Within r2SCAN, CrO6W in #129 (pressure: 15 GPa) is found to have an atomic volume of 12.2 Å³/atom. AuMnS2 in #13 was studied in r2SCAN (remark: doubtful: it relaxed to a cell whose proportions differ from the given one's by over 8%), where its atomic volume equals 19.4 Å³/atom. Within PBEsol, Ag2Se3Sn in #36 (-3% equibiaxial strain in (001)) is found to have an atomic volume of 26.2 Å³/atom. Within PBEsol, OSeSn in #144 (-0.5% equibiaxial strain in (0001)) is found to have an atomic volume of 24.3 Å³/atom. When C6H7NO3 (P21/m) at ambient pressure is measured, the volume is 9.54 Å³/atom (200 K, diffraction). C6H7NO3 in #11 (pressure: 6 GPa) was studied in rVV10, where its atomic volume equals 7.4 Å³/atom. Measurements on Ga2Se3 (Cc) find a volume of 24.56 Å³/atom (diffraction). beta-Ga2Se3 in Cc was studied in PET-OMat-S (machine-learned potential), where its atomic volume equals 26.2 Å³/atom. Within HSE06, AlMg2 in #15 is found to have an atomic volume of 20.3 Å³/atom. Within PBEsol, double perovskite Ca2CoO6Te (ferromagnetic) is found to have an atomic volume of 11.6 Å³/atom. In experiments on S (R-3) at ambient pressure, the volume is 24.10 Å³/atom (diffraction). rhombohedral elemental sulfur (pressure: 4 GPa) was studied in rev-vdW-DF2, where its atomic volume equals 19.1 Å³/atom. Within BEEF-vdW, N4TaZr4 in #87 (+1% equibiaxial strain in (001)) is found to have an atomic volume of 13.3 Å³/atom. Within MACE-MPA-0+D3(BJ) (machine-learned potential), GaAlSe2 in P-6m2 (-1% biaxial strain in the (0001) plane) is found to have an atomic volume of 24.4 Å³/atom. Ca2CuGe2 in #12 (uniaxially strained by +1% along [100]) was studied in r2SCAN, where its atomic volume equals 21.4 Å³/atom. Within HSE06, Bi2O2S (bismuth oxysulphide) in #58 (+0.5% equibiaxial strain in (100)) is found to have an atomic volume of 18.0 Å³/atom. Within vdW-DF-cx, InLi2Ni in #216 is found to have an atomic volume of 14.9 Å³/atom. Measurements on TaSi2 (P6422) find a volume of 14.47 Å³/atom (diffraction). Within vdW-DF3-opt1, C40 tantalum disilicide in #181 is found to have an atomic volume of 14.6 Å³/atom. Measurements on MoN (P63mc) find a volume of 10.01 Å³/atom (diffraction). Within PBEsol, MoN (molybdenum mononitride) in #62 is found to have an atomic volume of 9.8 Å³/atom. Experimentally, ScCuS2 (P3m1) has a volume of 18.40 Å³/atom (diffraction). ScCuS2 in R-3m was studied in MACE-MPA-0+D3(BJ) (machine-learned potential), where its atomic volume equals 21.1 Å³/atom. In experiments on P (Cmce) at ambient pressure, the volume is 19.03 Å³/atom (293 K, diffraction). Within rVV10, P (elemental phosphorus) in #166 (pressure: 6 GPa) is found to have an atomic volume of 19.9 Å³/atom. Cu4MgZr in #216 was studied in BLYP, where its atomic volume equals 15.1 Å³/atom. Ge3S4Sn in #47 was studied in PBEsol, where its atomic volume equals 20.2 Å³/atom. InGaP2 in P3m1 (-1.5% biaxial strain in the (0001) plane) was studied in PBEsol, where its atomic volume equals 22.2 Å³/atom. Within r2SCAN, Al2BIn3P6 in #156 (pressure: 4.5 GPa) is found to have an atomic volume of 20.5 Å³/atom. Within TM, Cu3Nb in #225 is found to have an atomic volume of 13.0 Å³/atom. AuAsF6 in Fm-3m was studied in PBEsol, where its atomic volume equals 18.5 Å³/atom. HfMoS2Te2 in #187 was studied in BEEF-vdW, where its atomic volume equals 25.4 Å³/atom. In experiments on Pt2Si (I4/mmm), the volume is 15.49 Å³/atom (diffraction). Pt2Si (diplatinum silicide) in #225 was studied in PET-OMat-S (machine-learned potential), where its atomic volume equals 15.7 Å³/atom. Within r²SCAN+rVV10, AlCuScZn in #216 is found to have an atomic volume of 15.1 Å³/atom. HLi2PSe4 in #1 was studied in PBEsol, where its atomic volume equals 20.8 Å³/atom. Within PET-OMAD-S (machine-learned potential), In2Al2PSb3 in R3m is found to have an atomic volume of 29.3 Å³/atom. Within PBEsol, CuInO5Sc2 in #156 is found to have an atomic volume of 12.3 Å³/atom. Within PBEsol, AlAs5B2Ga2 in #160 (R3m-ordered, unlike-pair fraction 10%) is found to have an atomic volume of 19.0 Å³/atom. In the lab, NbRh (P4/mmm) shows a volume of 15.38 Å³/atom (diffraction). NbRh in #10 was studied in SCAN, where its atomic volume equals 15.5 Å³/atom.